Simulation summary

Experimentally, GaSe (P-6m2) has a work function of 5.2 eV (ultraviolet photoemission in ultrahigh vacuum). Calculations on the (10-10) GaSe surface (P6_3/mmc) (13.1 Å thin film) with DFT-PBE yield a work function Φ of 4.81 eV. Calculations on the (11-20) Ti2CN surface (R-3m) (7.5 Å thin film) with DFT (LDA) yield a work function Φ of 3.92 eV. With DFT-PBE, we obtain for the (010) ordered TaW0.5Mo0.5Si4 surface (Cmm2) (12.0 Å thin film) a work function Φ of 4.30 eV. Calculations on the (100) surface of CoNiAl2 (Pmma) (6.1 Å film) with DFT-PBE yield a work function Φ of 5.02 eV.